Formula  Space group  Case  Functional  Remark  Atomic volume [Å³/atom]  lab value
Au2ScInS4  P2221  -  hybrid DFT (HSE06)  -  25  -
Na2ScTiO4  P2/m  -  MACE-MPA-0 (machine-learned potential)  -  11  -
C6H8Al2O4  P-1  +1% uniaxial strain along [001]  rVV10  -  10  -
VPd7  I4/mmm  +2% biaxial strain in the (110) plane  GFN1-xTB (tight binding)  -  15  -
BaVNiP2  I-4m2  +2% biaxial strain in the (001) plane  DFT (PBEsol)  -  19  -
Ta2TiMoSi4  Pmm2  -0.5% uniaxial strain along [010]  HISS  -  15  -
Cu2HgAl2S5  Cm  Cm order with 53% unlike pairs  DFT (PBEsol)  -  19  -
HgSnS  P3m1  -  DFT-LDA  -  23  -
IrAl8  I4/mmm  -  PET-OMAD-S (machine-learned potential)  -  15  -
CsRbPdSi2  P3m1  -  DFT (r2SCAN)  -  43  -
In3AlN2Sb2  Cm  -  DFT (PBEsol)  -  22  -
Mg2LiAlTe4  I-42m  -  DFT (r2SCAN)  -  32  -
W3S2Se4  P3m1  +1.5% uniaxial strain along [11-20]  rev-vdW-DF2  -  20  -
BeSiSb2  Amm2  -  DFT (r2SCAN)  -  25  -
Ba4Pd  Pm-3m  -  HISS  -  55  -
Sr2CoPd3Zn4  P-4m2  -  DFT (PBEsol)  -  19  -
SnGeTe3  P-31m  -  r²SCAN+rVV10  -  32  -
alpha-SnO  P4/nmm  -  HSE06+D3(BJ)  -  17  volume 17.46 Å³/atom (diffraction)
TaCoAg  Cmcm  -1.6% uniaxial strain along [010]  EAM (force field)  doubtful: it relaxed to a cell whose proportions differ from the given one's by over 8%  15  -
CoAuCuBi3  P-3m1  at 3 GPa  DFT (PBEsol)  -  21  -
In4N2PAs  Pmm2  -  PET-MAD-S 1.6 (machine-learned potential)  -  21  -
BaAlInPo4  I222  -  PET-MAD-S 1.6 (machine-learned potential)  -  40  -
Cu3SF8  C222  -  DFT (PBEsol)  -  14  -
Pt2SiSn  Fdd2  -  SOGGA  -  17  -